Q: What does AM05 give for WC-type MoN (P-6m2)?
A: The mean density of states in a window of roughly ±0.2 eV centred on EF is 0.533 states/eV per atom and the Fermi velocity averaged over the Fermi surface is 6.394 10⁵ m/s.

Q: What does DFT-PBE give for tetragonal GeAl₂HfO₆ (No. 123)?
A: The volume per atom is 9.9 A^3/atom.

Q: What does DFT-PBEsol give for orthorhombic RuW₂NbO₈ (No. 65) (under uniaxial strain of +1.5% in the [001] direction)?
A: The lattice parameter along the a axis is 6.828 Å, the cell length b is 6.878 Å, the lattice constant c is 5.665 Å, the crystal density is 8.610 g/cm3, the average nearest-neighbor distance ⟨dNN⟩ is 1.974 Å and the minimum distance from O to its nearest neighbors is 1.941 Å.

Task: estimate the r²SCAN+rVV10 result for orthorhombic Ca₃ZrSn₂O₉ (No. 65) (lattice parameters set to Pb₃ZrSn₂O₉ values).
Answer: average electron effective mass 0.31 mₑ

Task: estimate the DFT (LDA) result for tetragonal InGaP₂ (No. 115) (lattice parameters set to InGaAs₂ values).
Answer: elastic stiffness c33 82.95 GPa, elastic stiffness c44 45.89 GPa, isotropic Poisson ratio (VRH) 0.163, longitudinal wave velocity of the polycrystalline aggregate 4.806 km/s, polycrystalline transverse sound velocity 3.049 km/s and Debye temperature from elastic wave velocities 340.7 K

Task: estimate the MACE-MPA-0 (machine-learned potential) result for orthorhombic zinc orthostannate (Zn₂SnO₄) (No. 55).
Answer: heat of formation -1.64 eV/atom

Task: estimate the DFT (r2SCAN) result for B2NP (P3m1).
Answer: volume per atom 8.8 A^3/atom

Q: What does DFT (r2SCAN) give for hexagonal HfWN₂ (No. 174)?
A: The crystal density is 14.08 g/cm3, the average nearest-neighbor distance ⟨dNN⟩ is 2.092 Å, the lattice parameter along the a axis is 5.229 Å, the lattice constant c is 5.832 Å and the mean first-shell distance at the W site is 2.114 Å.

Q: What does DFT-PBEsol give for V6GaSn (Pm-3) (spins alternating (111) planes)?
A: The net magnetization is 0.00 μB/atom.

Q: What does DFT-PBE give for cubic SrMgAgN (No. 216) (remark: doubtful: the gap is so narrow that the bands may be crossed or inverted)?
A: The calculated direct band gap is 0.107 eV.

Q: What does PET-OMAD-S (machine-learned potential) give for Ba2InPO6 (P4/mmm)?
A: The lowest zone-center optical phonon frequency (negative if imaginary) is -616.6 cm-1.

Q: What does PET-OMat-S (machine-learned potential) give for SnSi5Ge6 (Pmm2)?
A: The heat of formation is 0.05 eV/atom.

Task: estimate the PET-OMat-S (machine-learned potential) result for TaNbCo6 (P-6m2) (+1.2% uniaxial strain along [0001]).
Answer: E_strain 1.757 meV per atom and σ_uniaxial (tensile > 0) 3.812 GPa

Q: What does DFT-PBE give for orthorhombic AuPdSi₂ (No. 63)?
A: The crystal density is 9.096 g/cm3, the average nearest-neighbor distance ⟨dNN⟩ is 2.532 Å, the lattice parameter along the a axis is 3.703 Å, the cell length b is 19.76 Å, the lattice constant c is 3.588 Å and the mean bond length between the Au site and its 10 nearest neighbours is 2.936 Å.

Q: What does RPBE give for monoclinic Sn₃Ge₅ (No. 6) ((001) plane strained biaxially by -0.5%)?
A: The mean density of states in a window of roughly ±0.2 eV centred on EF is 0.135 states/eV per atom, the E_strain is 0.432 meV per atom and the mean in-plane normal stress in the tension-positive convention is -0.464 GPa.

Q: What does DFT-PBE give for wurtzite ZnO (P63mc) (+4.5% shear strain between [11-20] and [0001]) (remark: doubtful)?
A: The ε∞ (isotropic average) is 4.990.
In the lab, unstrained ZnO (P63mc) shows an electronic permittivity of 3.7 (optical frequencies).

Q: What does DFT-PBE give for NiAs-type chromium monotelluride?
A: The mean density of states in a window of roughly ±0.2 eV centred on EF is 0.520 states/eV per atom, the spin polarisation near the Fermi level is 48.19 % and the maximum atom-resolved spin moment is 3.651 μB.
Measurements on CrTe (P63/mmc) find an ordered moment of 2.45 μB (NiAs type, for Cr).

Task: estimate the DFT-PBEsol result for tetragonal TlInBi₂ (No. 123).
Answer: heat of formation 0.01 eV/atom

Q: What does DFT (r2SCAN) give for rhombohedral Ga₅PAs₂Sb₂ (No. 160)?
A: The heat of formation is -0.32 eV/atom.

Q: What does DFT-PBEsol give for orthorhombic BTO (remark: without LO-TO splitting)?
A: The top zone-centre optical mode is 514 cm-1.
In experiments on BaTiO3 (Amm2), the highest zone-centre phonon is 532 cm⁻¹ (Raman scattering).

Q: What does rVV10 give for WCr3O12 (Pm) (+1.5% biaxial strain in the (001) plane)?
A: The volume per atom is 12.3 A^3/atom.

Task: estimate the DFT-PBEsol result for Ge4SSe2Te (Pmmm).
Answer: modulus of rigidity (Hill average) 46.86 GPa, Young's modulus (Voigt–Reuss–Hill average) 113.2 GPa, isotropic Poisson ratio (VRH) 0.207, longitudinal wave velocity of the polycrystalline aggregate 4.699 km/s, polycrystalline transverse sound velocity 2.855 km/s and Debye temperature from elastic wave velocities 335.4 K

Task: estimate the WC result for monoclinic GaAlAsSb (No. 6).
Answer: calculated electronic band gap 0.00 eV

Task: estimate the DFT-PBEsol result for monoclinic Ba₂PbRuO₆ (No. 12) (remark: doubtful: it includes the strain energy of another functional's geometry).
Answer: heat of formation -1.69 eV/atom